Calculated properties

TiTaRu4Al2 (P4/mmm) was studied in HSE06, where its mean atomic volume equals 14 Å^3/atom.
β-PbO2 (P42/mnm) (-1.2% biaxial strain in the (100) plane) was studied in PET-OMAD-S (machine-learned potential) (remark: without LO-TO splitting), where its maximum zone-center phonon frequency (no LO-TO splitting) equals 600 cm-1. In the lab, unstrained PbO2 (P42/mnm) shows a highest zone-centre phonon of 653 cm⁻¹ (Raman).
Within r²SCAN, TiOsTe (F-43m) is found to have a density ρ of 10.51 g cm⁻³, an average distance from each atom to its closest neighbor of 2.658 Å, a cell length a of 6.138 Å and an average distance from the Os site to its 8 nearest neighbors of 2.658 Å.
Zn3SeTe2 (Cc) was studied in SevenNet-0+D3(BJ) (machine-learned potential), where its shear modulus (VRH average) equals 15.18 GPa, its polycrystalline Young's modulus (Hill) equals 41.67 GPa, its Poisson's ratio νH in the Hill approximation equals 0.372, its longitudinal sound velocity vl (polycrystalline) equals 3.659 km/s, its isotropic aggregate VS equals 1.649 km/s and its Debye temperature (elastic) equals 186.2 K.
tetragonal W5TaAl2 (P-4m2) was studied in PET-OMAD-S (machine-learned potential), where its shear modulus (VRH average) equals 117.6 GPa, its polycrystalline Young's modulus (Hill) equals 302.1 GPa, its C11 equals 454.7 GPa, its C12 equals 128.1 GPa, its C13 equals 124.0 GPa and its C33 equals 437.2 GPa.
Within PBEsol, monoclinic SnSe2O6 (P2_1/c) (+1.2% (100) biaxial strain) (remark: without LO-TO splitting) is found to have a maximum zone-center phonon frequency (no LO-TO splitting) of 846 cm-1.
orthorhombic AuCu4Sn3 (Pmm2) was studied in HSE06, where its calculated band-gap energy equals 0.0 eV.
orthorhombic LuCoC2 (Amm2) was studied in HSE12, where its minimum optical phonon frequency ω_min at the Γ point (imaginary modes negative) equals 158.8 cm-1.